Formula; Space group; Case; Functional; Remark; Result; experiment
2H-tantalum(IV) telluride; -; -; HSE06+D3(BJ); -; formation energy from the elements -0.43 eV/atom; -
PbSi₆CGe₆; Cm; -; GGA-PBEsol; -; formation energy from the elements 0.19 eV/atom; -
PtCu₂Al₄; C2/m; -; r²SCAN; -; average distance from the Pt site to its 12 nearest neighbors 2.736 angstrom; -
Fe₉Co₂Pt; P4/mmm; -; HSE; -; calculated band gap 0.00 eV; -
Ti₆O; P3̄1c; -1% biaxial strain parallel to (0001); r2SCAN-L; -; calculated band gap 0.00 eV; -
Ta₂MoO₈; Cmm2; -; v2-sregTM; -; "absorption edge at α = 10 μm⁻¹ 2.676 eV; reflectivity at 589 nm 23.17 %; index of refraction at 589 nm 2.856; optical constant k at λ = 589 nm 0.045; index of refraction at 193 nm 1.644; optical constant k at λ = 193 nm 1.183"; -
Sn2H6Cl5SeTa; Cmc21; -; TASK; -; calculated band gap 3.17 eV; -
caesium hydride (CsH); Pm3̄m; -; vdW-DF-C09; -; mean atomic volume 25.9 A^3/atom; CsH (Fm-3m): volume 32.40 Å³/atom (diffraction)
C₁₂H₆N₂O₂S₂; P2₁/c; at 2 gigapascals; TASK; doubtful; hole effective mass (harmonic mean over directions) 6.063 m_e; -
W₂Re₂S₅Te₃; P3m1; -; rev-vdW-DF2; -; mean atomic volume 20.0 A^3/atom; -
BaLu₂O₄; Fd3̄m; -; MACE-MPA-0 (machine-learned potential); -; compression modulus 105 GPa; -
Ti7Ni6; R-3m; -; BEEF-vdW; doubtful: it includes the strain energy of another functional's geometry; formation energy from the elements -0.34 eV/atom; -
MnPd₈; I4/mmm; (110) plane strained biaxially by -1.5%, remaining dimensions unchanged; r²SCAN; -; total magnetic moment per atom 0.75 μB/atom; -
PbCdSe₂; Pmc2₁; -; HSE; -; mean atomic volume 33.4 A^3/atom; -
Nb₄W₂Mo₃; P3̄m1; -1% biaxial strain parallel to (0001); mBEEF; -; calculated band gap 0.00 eV; -
LuAg₂O₄; I4₁/a; -; N12; doubtful: it includes the strain energy of another functional's geometry; formation energy from the elements -1.23 eV/atom; -